Computed values

Mg$_2$Zn$_3$O$_5$ (magnesium zinc oxide) (R3m), (11$\bar{2}$0)-plane biaxial strain: -2.25% / PBEsol / hole effective mass (harmonic mean over directions): 0.751 m_e / strain-induced change in total energy: 8.285 meV per atom / average in-plane stress (σ$_{xx}$ + σ$_{yy}$)/2 (tensile > 0): -4.734 GPa
Y$_3$In$_2$Al$_2$GaN$_8$ (Cm), under uniaxial strain of +2.4% in the [100] direction, other dimensions fixed / LDA / effective mass of electrons: 0.53 m_e
SnSi$_5$ (tin silicide) (Imm2) / PBEsol (remark: doubtful: the gap is so narrow that the bands may be inverted) / effective mass of electrons: 0.26 m_e
Pt$_3$Li intermetallic (Pm$\bar{3}$m) / PET-OMAD-S (machine-learned potential) / lowest zone-center optical phonon frequency (negative if imaginary): 123.8 cm-1
Ti$_4$CrC$_5$ (titanium chromium carbide) (R$\bar{3}$m), (0001)-plane biaxial strain: -1.5% / LAK / magnetic moment per atom: 0.16 Bohr magnetons per atom
Ag2ZnGeS4 (I-4, no. 82), +1.5% biaxial strain in the (001) plane / LDA / computed VBM–CBM gap: 0.78 eV; vs lab value: unstrained Ag2ZnGeS4 (tetragonal, I-42m): band gap 2.5 eV
Heusler LiAg2In (Fm-3m) / LAK / V/N: 19.6 A^3/atom; vs lab value: volume 17.72 Å³/atom (diffraction)
sinoite (Si$_2$N$_2$O), under uniaxial strain of +1% in the [001] direction / PBEsol / strain-induced change in total energy: 1.034 meV per atom / σ (uniaxial, tension positive): 2.986 GPa
PtNiSi (platinum nickel silicide) (F$\bar{4}$3m) / PBE / electronic density of states near the Fermi level (within about 0.2 eV): 0.533 states/eV per atom / mean carrier speed at the Fermi energy: 5.502 10⁵ m/s
Cs2BaSnBr5Cl (Amm2) / PBEsol / hole effective mass (harmonic mean over directions): 0.337 m_e
monoclinic Ga$_2$O$_3$, under uniaxial strain of +1% in the [010] direction / PBE / V/N: 11.1 A^3/atom; vs lab value: unstrained Ga2O3 (C2/m): volume 10.44 Å³/atom (273 K, diffraction)
TiCo3Al2 (P-3m1) / PBEsol / V/N: 11.7 A^3/atom
WZ InP / revPBE / effective mass of electrons: 0.04 m_e; vs lab value: InP (P63mc): electron mass 0.078 m_e (nanostructure, along c, magneto-photoluminescence up to 29 T)
MgCd$_4$ZnS$_6$ (magnesium cadmium zinc sulfide) (P3m1) / PBEsol / hole effective mass (harmonic mean over directions): 0.438 m_e / G$_{VRH}$: 18.58 GPa / VRH Young's modulus: 50.72 GPa / c$_{11}$: 86.66 GPa / c$_{12}$: 51.41 GPa
ZrMoSi2 (Pmm2) / PBEsol / formation enthalpy: -0.42 eV per atom
Cs$_2$HfS$_3$ (cesium hafnium sulfide) (P2$_1$/m), under uniaxial strain of -2.25% in the [001] direction / PBEsol / V/N: 28.2 A^3/atom
Ni7Si4 (P-6m2) / SCAN / computed VBM–CBM gap: 0.00 eV
ThCr2Si2-type BaPd$_2$As$_2$ (I4/mmm), lattice fixed to that of CaPd$_2$As$_2$ / PBE / electronic density of states near the Fermi level (within about 0.2 eV): 0.402 states/eV per atom / Drude ħω_p (rms average over x, y and z): 4.695 eV / basal-plane Drude plasma energy ħω_p: 4.296 eV / c-axis Drude plasma frequency: 5.405 eV / mean ρ$_0$ × λ over crystal directions: 14.59 10⁻¹⁶ Ω m² / basal-plane ρλ: 17.20 10⁻¹⁶ Ω m²
MgPbF$_4$ (magnesium lead fluoride) (Pmn2$_1$) / GLLB-SC (remark: doubtful) / hole effective mass (harmonic mean over directions): 2.181 m_e
Cs$_2$OsBr$_6$ (cesium osmium bromide) (Fm$\bar{3}$m) / r2SCAN / V/N: 34.7 A^3/atom
CdHgZn$_2$S$_4$ (cadmium mercury zinc sulfide) (Cm), (100)-plane biaxial strain: -1% / HSE06@PBE / computed VBM–CBM gap: 1.87 eV
marcasite-type RuSb$_2$ / PET-OMat-S+D3(BJ) (machine-learned potential) / lowest zone-center optical phonon frequency (negative if imaginary): 88.88 cm-1
Sc$_4$GaN$_5$ (scandium gallium nitride) (Immm), lattice fixed to that of Sc$_4$InN$_5$ / PBEsol / computed E$_g$ (direct): 0.748 eV
Al$_2$NP (P3m1), lattice fixed to that of Ga$_2$NP / PET-MAD-S 1.6 (machine-learned potential) / incompressibility: 96 GPa